DFT results

| Compound | Symmetry | Case | Functional | Remark | Computed band gap [eV] | measured |
|---|---|---|---|---|---|---|
| cubic Heusler Mn3Ga | - | (1 1 0) slab, 4.0 Å slab | DFT (PBEsol) | not the ground state; doubtful | 0.00 | bulk Mn3Ga (tetragonal DO22, I4/mmm): band gap = 0 eV (a metal, no gap) |
| Mg2Sc | P63/mmc | (10-10) surface, 5.5 Å film | DFT (PBEsol) | - | 0.00 | - |
| NaNbO3 | R3c | (11-20) slab, 11.0 Å slab | DFT (PBE) | - | 2.48 | bulk NaNbO3 (Pbcm): band gap = 3.4 eV (photoconductivity) |
| ordered GeS0.25Se0.75 | Pm | - | DFT (PBEsol) | - | 0.94 | GeS0.25Se0.75 (alloy, Pnma): band gap = 1.27 eV (nanostructure, diffuse reflectance) |
| ordered Sc0.5In0.5N | R-3m | (10-10) slab, 5.6 Å slab | DFT (PBEsol) | - | 0.00 | - |
| PbBr2 | R-3m | atomically thin sheet, 1-layer slab | HSE06 hybrid DFT | - | 3.75 | bulk PbBr2 (Pnma): optical gap = 3.93 eV (8 K, two-photon excitation spectroscopy) |
| Al3As2P | Cmc21 | - | GW (G0W0@PBE) | - | 2.47 | - |
| TaVO5 | Pmn21 | - | revPBE | - | 1.67 | - |
| AlGaNAs | Pmm2 | - | r2SCAN meta-GGA | - | 0.00 | - |
| L21 VMn2Al | - | (1 1 0) slab, 6.2 Å slab | DFT-LDA | doubtful | 0.00 | - |
| Bi5SbTe9 | Cm | - | PBE+D3(BJ) | - | 0.20 | - |
| BaSr3Zr2Sn2O12 | I4mm | - | DFT (PBE) | - | 2.69 | - |
| rutile (TiO2) | - | (0 0 1) slab, 5.9 Å slab | HSE06 hybrid DFT | - | 4.29 | bulk TiO2 (rutile, P42/mnm): band gap = 3.0 eV |
| monoclinic AlNbO4 | C2/m | (1 0 0) slab, 5.8 Å slab | HSE06 hybrid DFT | - | 5.18 | - |
| Sn5ZnO6 | Pm | - | HSE06@PBE | - | 1.10 | - |
| Th2Ag | - | (101) film, about 9 Å thick | r2SCAN meta-GGA | - | 0.00 | - |
| ordered Ni2Ge0.5Si0.5 | Pmn21 | - | r2SCAN+SOC | - | 0.00 | - |
| Pt3Zn | - | thin (111)-oriented layer, ~9 Å thick, outermost Zn replaced by Al | r2SCAN meta-GGA | - | 0.00 | - |
| wurtzite AlP | - | (11-20) slab, 5.8 Å slab | HSE06@PBE | - | 2.03 | bulk AlP (F-43m): band gap = 2.5 eV (0 K) |
| Bi2O2Se | I4/mmm | - | PBE+D3 | - | 0.52 | - |
| Al8AsP3Sb4 | R3m | - | DFT (PBE) | - | 0.41 | - |
| InGa2As2Sb | P3m1 | (11-20) slab, 6.4 Å slab | DFT (PBE) | - | 0.40 | - |
| IrRhPd2 | C2/m | - | DFT (PBEsol) | - | 0.00 | - |
| HPbOCl | C2/m | atomically thin sheet, layer count 2 | DFT-LDA | - | 2.78 | - |
| ScAlBr4Cl2 | P-1 | - | GW (G0W0@PBE) | - | 4.31 | - |
| HgGeSb2 | R3m | - | DFT (PBE) | - | 0.00 | - |
| BeCoNiGe | F-43m | - | DFT (PBEsol) | - | 0.00 | - |
| anhydrite (CaSO4) | Cmcm | - | r2SCAN meta-GGA | - | 6.92 | - |
| SrAlGe | P-6m2 | (11-20) slab, 12.9 Å slab | r2SCAN meta-GGA | - | 0.00 | bulk SrAlGe (P-6m2): band gap = 0 eV (a metal, no gap) |
| ZrPbPBr | Pmn21 | atomically thin sheet, layer count 2 | optB88-vdW | - | 0.00 | - |
| ordered W0.5Mo0.5Te2 | Cm | - | DFT (PBEsol) | - | 0.64 | - |
| rock-salt ZnO | Fm-3m | (1 1 0) slab, 7.5 Å slab | DFT (PBEsol) | - | 0.00 | bulk ZnO (phase not stated): band gap = 3.2 eV (probably optical gap) |